DFT results

crystal  symmetry  case  theory  V/N [Å^3/atom]  lab value
LaAg2Al2  I4/mmm, #139  (110) plane strained biaxially by -1.5%  DFT (LDA)  20.1  -
ScPt2Ni  P4/mmm, #123  -  DFT (PBEsol)  14.4  -
D019 Ni3Sn  -  uniaxially strained by +2.4% along [1-100]  MACE-MPA-0 (machine-learned potential)  13.0  unstrained Ni3Sn (P63/mmc): volume 12.89 Å³/atom (diffraction)
ScZnRhO4  Imma  +0.75% biaxial strain in the (100) plane  DFT (PBEsol)  11.3  -
CuBiHfS4  Imma  -  PET-OMat-S (machine-learned potential)  22.5  -
YZr2N3  P-3m1, #164  -  PET-OMat-S (machine-learned potential)  12.8  -
NbCu  P2/m, #10  -  PET-OMat-S (machine-learned potential)  15.1  -
SrCaI4  P2/m  -  r²SCAN+D3(BJ)  43.1  -